First-principles data

PBE predicts that lacunar spinel GaTa4Se8(001) (10.3 Å film) has an electron work function of 4.49 eV.
r2SCAN+rVV10 gives the (010) surface of Nb2Cr2CN in P21/m (4.6 Å film) (remark: doubtful) an electron work function of 4.16 eV.
r²SCAN predicts that Nb2WMo2(0001) in #166 (4.6 Å film) has an electron work function of 3.52 eV.
PBE gives the (10-10) surface of AlCu in R-3m (5.6 Å film) an electron work function of 4.29 eV.
PBEsol gives a film with its surfaces parallel to the (11-20) planes of YB2 (about 10 Å thick) an electron work function of 3.04 eV.
r²SCAN predicts that pyrite-type PdSe2(001) (9.4 Å film) has an electron work function of 4.99 eV. When PdSe2 (puckered pentagonal layered, Pbca) is measured, the work function is 4.88 eV (film, 20 layers, Kelvin probe force microscopy).
PBEsol gives a (001) film of NiGe (about 9 Å thick, with Si for the outermost Ge) an electron work function of 4.47 eV.
PBE predicts that MnP-type NiSi(001) in #62 (5.6 Å film) has an electron work function of 4.34 eV. Experiment gives NiSi (Pnma) a work function of 4.82 eV.
LDA predicts that Pt2Mo-type VNi2(100) in #71 (5.1 Å film) has an electron work function of 4.60 eV.
PBEsol predicts that the (100) surface of WMo in Cmmm (7.9 Å film) has an electron work function of 4.17 eV.
PBEsol gives NiSe(11-20) in #160 (14.8 Å film) an electron work function of 4.95 eV.
PBE gives PdBiSb(001) in #2 (12.6 Å film) an electron work function of 3.98 eV.